Computed values

formula, symmetry, system, functional, remark, result, expt.
MnPtNi2, #12, -, optB86b-vdW, -, DOS near E_F (about ±0.2 eV) 1.186 states/eV per atom; mean Fermi speed 2.461 10⁵ m/s; spin polarization near E_F -45.75 %; maximum spin magnetic moment on a single atom 3.362 μB, -
wurtzite gallium(III) phosphide, #186, uniaxially strained by -1.6% along [0001], GW (G0W0@PBE), -, theoretical band gap 1.9 eV, "GaP (P63mc): band gap 2.19 eV (nanostructure, film, 10 K, photoluminescence excitation)"
CdCr4O7, #15, -, PBE+U, -, magnetic moment 1.0 Bohr magnetons per atom, -
Nb3WO8, #10, pressure: 20 GPa, WC, -, DOS near E_F (about ±0.4 eV) 0.396 states/eV per atom, -
antimony tritelluride, -, two-dimensional (2D) nanosheet, DFT (PBE), without LO-TO splitting, ω_max(Γ) 170 cm-1, -
RbKZn2F6, Fm-3m, -, vdW-DF2, -, E_form -2.9 eV/atom, -
beta′-molybdic oxide, #14, -, DFT (PBEsol), -, unit-cell parameter a 7.256 Å; lattice parameter b 7.648 Å; lattice parameter c 10.68 Å; D_calc 4.385 g/cc; average nearest-neighbour interatomic distance 1.769 Å; β (conventional cell) 132.6 degrees, "a = 7.425 Å (neutron powder diffraction, on the paper's own axes); MoO3 (Pnma): density 4.696 g/cm³ (299 K)"
magnesium metagermanate, #148, using the MgSnO3 cell parameters, HSE06@PBE, -, theoretical minimum direct band gap 3.653 eV, "unstrained MgGeO3 (Pbca): optical gap 5.68 eV (polycrystal, 295 K, diffuse reflectance)"
BeCdZnSe3, #156, -, AM05, -, m_e* 0.12 mₑ, -
defect chalcopyrite zinc indium selenide, -, -, HSE06 hybrid DFT, -, theoretical band gap 1.8 eV, band gap 1.82 eV
TaNb2C3, #71, "(001) biaxial strain, ε = +1%", DFT (PBE), -, DOS near E_F (about ±0.2 eV) 0.349 states/eV per atom; strain energy per atom 4.447 meV/atom; average in-plane stress (σ_xx + σ_yy)/2 (tensile > 0) 6.295 GPa, -
KNa2SbI6, #83, -, PBE+D3(BJ), -, theoretical minimum direct band gap 0.310 eV, -
Sb2RuFeO6, R3, -, DFT (PBE), -, V/N 13 Å³/atom, -
SnSi11, #8, "under uniaxial strain of -2.25% in the [001] direction, other dimensions fixed", PET-OMAD-S (machine-learned potential), -, "strain energy per atom 5.160 meV/atom; σ (uniaxial, tension positive) -3.537 GPa", -
Zn2BNbAs4, #82, -, PET-MAD-S 1.6 (machine-learned potential), -, arithmetic mean of the Voigt and Reuss shear moduli 26.45 GPa; polycrystalline Young's modulus (Hill) 71.13 GPa; stiffness matrix element C11 95.51 GPa; stiffness matrix element C12 60.43 GPa; stiffness matrix element C13 65.69 GPa; stiffness matrix element C33 119.3 GPa, -
In2AlAs2Sb, #156, pressure: 1 GPa, B3LYP, "doubtful: the run may have ended in a false, metastable or unconverged electronic or spin state", theoretical band gap 0.3 eV, -
Zn3CdF8, Pm-3m, -, DFT (PBE), without LO-TO splitting, ω_max(Γ) 448 cm-1, -
In2PO5, #2, "(001) biaxial strain, ε = -0.5%", MACE-MPA-0+D3(BJ) (machine-learned potential), -, strain energy per atom 0.413 meV/atom; average in-plane stress (σ_xx + σ_yy)/2 (tensile > 0) -1.046 GPa, -
Zn5Ga, #187, "under uniaxial strain of -4.5% in the [1-100] direction, other dimensions fixed", WC, doubtful, strain energy per atom 18.14 meV/atom, -
WTiMo2Te8, #6, -, rev-vdW-DF2, -, V/N 26 Å³/atom, -
Se, P3121, -1% biaxial strain in the (0001) plane, PBE+D3(BJ), -, theoretical minimum direct band gap 0.403 eV, unstrained Se (P3221): smallest direct gap 1.95 eV (at an unstated temperature)
Sn2CGe, #115, -, r2SCAN meta-GGA, -, bulk modulus K 80 GPa, -
Be3Cd4SeTe6, Cm, -, PBE+D3, -, theoretical band gap 1.4 eV, -
NbVN2, #51, "(010) biaxial strain, ε = +0.5%", DFT (PBE), -, unit-cell parameter a 5.405 Å; lattice parameter b 2.891 Å; lattice parameter c 5.031 Å; D_calc 7.261 g/cc; average nearest-neighbour interatomic distance 2.144 Å; d_min(N–first shell) 2.138 Å, -